Within PET-MAD-S 1.6 (machine-learned potential), ZrGa7 [Fm-3m] is found to have an arithmetic mean of the Voigt and Reuss shear moduli of 29.74 GPa, a Young's modulus (Voigt–Reuss–Hill average) of 79.64 GPa, an elastic stiffness constant C11 of 122.6 GPa, an elastic stiffness constant C12 of 62.33 GPa, an elastic stiffness constant C44 of 29.48 GPa and a ν_VRH of 0.339.

BeZn2O3 [Cmc2_1] was studied in HSE06+BSE, where its index of refraction at 589 nm (excitons included) equals 1.952.

Within HISS, CeSnO4 [P4/mmm] (biaxial ε∥ = -1.5%, (001) plane) is found to have a calculated band gap of 3.03 eV.

LaMg4Ge3 [P4/mmm] was studied in PET-OMAD-S (machine-learned potential), where its K0 equals 54 GPa.

BaPtZnIn [R3m] was studied in HSE12s+SOC, where its calculated band gap equals 0.00 eV.

Within PET-MAD-S 1.6 (machine-learned potential), Cs2SrF4 [I4/mmm] (under an applied pressure of 4 GPa) is found to have a lowest zone-centre optic mode frequency (negative when imaginary) of 47.21 cm^-1.

Within OFR2, Sr2MgAg [P4mm] is found to have an atomic volume of 32.6 Å3/atom.

Sr2Co2GaGe [P4mm] was studied in optB86b-vdW, where its atomic volume equals 21.8 Å3/atom.

When ZrSSe (P-3m1) is measured, the band gap is 1.46 eV (single crystal, n-type, approximate). ZrSSe [P6_3mc] was studied in HSE06+D3, where its calculated band gap equals 1.41 eV.

In the lab, ZrSi (Cmcm) shows a volume of 17.49 Å³/atom (diffraction). Within WC, ZrSi [Fm-3m] is found to have an atomic volume of 19.2 Å3/atom.

MgCd2SeTe2 [Cm] was studied in PBEsol, where its enthalpy of formation equals -0.60 eV per atom.

Within PBEsol, AlB4N5 [I-4m2] (under uniaxial strain of -2% in the [110] direction) is found to have a lowest zone-centre optic mode frequency (negative when imaginary) of 236.2 cm^-1, a lattice thermal conductivity at 300 K, averaged over x, y and z of 258.5 W/(m·K), a lattice thermal conductivity perpendicular to the c axis at 300 K of 319.3 W/(m·K) and an average κL at 300 K (isotopically pure) of 299.9 W/(m·K).

HgSnBi2 [I-42d] was studied in PBEsol, where its calculated band gap equals 0.00 eV.

In experiments on PbO (P4/nmm), the band gap is 1.96 eV (α, direct). Within HSE06, litharge (PbO) is found to have a calculated band gap of 1.90 eV.

Within r2SCAN, ZnTa2O6 [C2] is found to have an enthalpy of formation of -2.74 eV per atom.

TiIrAuCu [Pmmm] was studied in PBEsol, where its atomic volume equals 14.3 Å3/atom.

Within LDA, ordered Ga0.75Al0.25 [Pm-3m] is found to have an enthalpy of formation of 0.05 eV per atom.

Cu2CdGeS2Se2 [Fmm2] (biaxial ε∥ = -2.4%, (001) plane) was studied in PBEsol, where its atomic volume equals 20.6 Å3/atom.

BaSrO4 [Cmmm] was studied in r2SCAN, where its lowest zone-centre optic mode frequency (negative when imaginary) equals -89.64 cm^-1, its average ε∞ equals 3.236 and its isotropically averaged refractive index n(λ → ∞) equals 1.799.

Within PBEsol, Sr6GeO8 [Fm-3m] (remark: without LO-TO splitting) is found to have a highest optical phonon frequency at Γ of 480 cm^-1.

RbCdIrBr4Cl2 [C2] was studied in r2SCAN, where its lowest zone-centre optic mode frequency (negative when imaginary) equals 36.66 cm^-1, its average ε∞ equals 3.268 and its isotropically averaged refractive index n(λ → ∞) equals 1.808.

KAgO2 [C2/m] was studied in RPA@r2SCAN, where its enthalpy of formation equals -0.73 eV per atom.

Sc2SeS2 [Fdd2] was studied in PBEsol (remark: doubtful), where its average ε∞ equals 9.310 and its isotropically averaged refractive index n(λ → ∞) equals 3.051.

As measured, unstrained TaV2 (Fd-3m) has a volume of 15.29 Å³/atom (diffraction). Within r2SCAN, C15 TaV2 [Fd-3m] (under uniaxial strain of -1% in the [110] direction) is found to have an atomic volume of 14.9 Å3/atom.

titanite-type CaGe2O5 [C2/c] (-3% uniaxial strain along [010], other dimensions held) was studied in PBEsol, where its strain-induced change in total energy equals 9.611 meV/atom and its uniaxial stress (+ tensile, − compressive) equals -9.154 GPa.

Within MACE-MPA-0+D3(BJ) (machine-learned potential), BiSb3P4Te4 [P1] (remark: without LO-TO splitting) is found to have a highest optical phonon frequency at Γ of 336 cm^-1.

ordered Ba0.5Sr0.5PbO3 [Imm2] was studied in r2SCAN, where its electron effective mass equals 0.43 m₀.

Within r2SCAN, Mo3Rh2Pt [P-6m2] is found to have a lowest zone-centre optic mode frequency (negative when imaginary) of 68.56 cm^-1.

MnCoNi4 [Pmm2] (under an applied pressure of 20 GPa) was studied in vdW-DF2, where its N(E) within ~0.2 eV of EF equals 1.492 states/eV per atom, its spin polarization ratio near the Fermi energy equals -8.57 % and its max. atomic spin moment ms equals 1.915 μB.

Within rMS-RPBEl, Ca3InO [Pm-3m] (under an applied pressure of 2 GPa) is found to have a calculated band gap of 0.00 eV.

Cd5ZnS2Te4 [P3m1] was studied in M11, where its calculated Eg (direct) equals 5.469 eV.

Ag4RhNi [I422] was studied in HSE06, where its net magnetic moment μ equals 0.23 μ_B/atom.